Calculated properties

Calculations on Ge2Sb4Se3 (P-3m1) with r2SCAN+D4 yield an E_f of -0.10 eV atom⁻¹.
Measurements on ScVO4 (I41/amd) find an optical gap of 3.49 eV (77 K, lowest band of the luminescence excitation spectrum). With HSE06, we obtain for ScVO4 (P21/c) a calculated minimum direct band gap of 4.73 eV.
With r2SCAN+U, we obtain for AgVP2O7 (P21/c) a V/N of 12.0 A^3/atom.
Calculations on ZnGeSb2 (P21/c) with r2SCAN+rVV10 yield a V/N of 26.2 A^3/atom.
Calculations on GdIn3O6 (P21/c) with r²SCAN (remark: the magnetic order is undecided) yield a max. atomic moment of 6.88 μ_B.
With r²SCAN, we obtain for ScCoGe (Pnma) a net magnetic moment μ of 0.00 μB/atom.
Calculations on SnNbO3F (Cc) with G0W0 with the Bethe-Salpeter equation (from r2SCAN) yield a calculated optical energy gap from BSE on top of G0W0 of 3.67 eV, a G0W0-BSE energy of the first direct exciton of 3.68 eV and a calculated binding energy of the exciton associated with the optical gap of 0.44 eV.
With r²SCAN, we obtain for GeSi3 (R-3) an E_f of 0.19 eV atom⁻¹.
With HSE06, we obtain for Al2VO4 (Imma) a calculated bandgap energy of 2.31 eV.
Calculations on Cu2RuO3 (C2/m) with r²SCAN yield a V/N of 11.1 A^3/atom.
Calculations on Rb2TlGaS4 (I-42m) with HSE06 yield a calculated minimum direct band gap of 2.74 eV and a calculated band gap including spin-orbit coupling of 2.72 eV.
Calculations on CrTh2N3 (Immm) with PBEsol yield a bulk modulus K of 208 GPa.
Calculations on Ti13Mn5Cu6O4 (R-3m) (compare: mixture) with PBEsol against the same mixture relaxed again yield an E(compound) − E(competing-phase mixture) in PBEsol of -33 meV atom⁻¹.
Calculations on Mn2GeTaSe6 (R-3m) with r2SCAN+rVV10 yield a V/N of 21.9 A^3/atom.
Calculations on BaAl2Ge (C2/m) with r²SCAN yield an E_f of -0.42 eV atom⁻¹.
Calculations on Mg2NiTi5N8 (R-3m) with PBEsol+DMFT at 600 K with a fixed double counting, paramagnetic yield a charge gap of the paramagnetic DMFT solution of 0.0 eV, a mass enhancement m*/m from DFT+DMFT of 2.98, a DMFT-calculated electronic heat capacity coefficient per f.u. of 43.6 mJ/(mol K²), a largest instantaneous local magnetic moment along one axis from DMFT of 1.56 μ_B and a maximum single-axis long-lived local moment of the paramagnetic phase from DMFT of 1.36 μ_B.
Calculations on Al4Nb3O13F (P3) with r²SCAN yield a net magnetic moment μ of 0.00 μB/atom.
With r²SCAN, we obtain for ScSiO3 (Fd-3m) a V/N of 9.8 A^3/atom.
Calculations on a (100)-oriented surface of CsCl-type VMn with r²SCAN yield a γ_surf of 2.25 J/m².
With r²SCAN, we obtain for a (100)-oriented surface of Mo3Mn (Pm-3n) a γ_surf of 2.93 J/m².
Calculations on ZnRuF7 (P-3) with r2SCAN+rVV10 yield a calculated minimum direct band gap of 2.01 eV.
Calculations on MoO (molybdenum monoxide) (I4/mmm) with r²SCAN yield a V/N of 13.2 A^3/atom.
Calculations on K4AgCuGeF12 (I41md) with HSE06 yield an average altermagnetic spin splitting (HSE06) of 0.147 eV.
Calculations on ZnFeO2 (Cm) with r2SCAN+U yield a max. atomic moment of 3.28 μ_B, a saturation magnetic polarisation Js of 0.00 T and a magnetic energy difference ΔE = E_other − EFM (lowest-energy other order) of -72 meV per magnetic atom.
With r²SCAN, we obtain for Ni2Pt3 (P4/m) a V/N of 13.6 A^3/atom.
Calculations on MgSb5 (P3m1) with r2SCAN+rVV10 yield a calculated bandgap energy of 0.00 eV.
Calculations on Ta2O2N (P-6) with r²SCAN yield a ρ of 11.64 g/cm3, a ΔE vs. competing phases of 46 meV atom⁻¹, a cohesive energy per atom of 7.52 eV atom⁻¹ and a DOS at EF of 0.01 per eV per atom.
With r2SCAN+rVV10, we obtain for MgGeBi2 (P2/m) a V/N of 28.2 A^3/atom.
Experiment gives Sr3As2 (phase not stated) a formation enthalpy of -147.3 kcal/mol (298 K). Calculations on Sr3As2 (strontium arsenide) (R-3c) (spin-restricted) with r²SCAN yield an E_f of -1.31 eV atom⁻¹.
With r2SCAN+U, we obtain for CaFeRuO4 (Pnma) a max. atomic moment of 3.94 μ_B, a saturation magnetic polarisation Js of 0.00 T and a magnetic energy difference ΔE = E_other − EFM (lowest-energy other order) of -9 meV per magnetic atom.
Calculations on Ni2InGaO5 (C2/m) with r2SCAN+U yield a ρ of 6.44 g/cm3.
Calculations on ReTc3 (Pm-3n) with PBEsol yield a bulk modulus K of 337 GPa.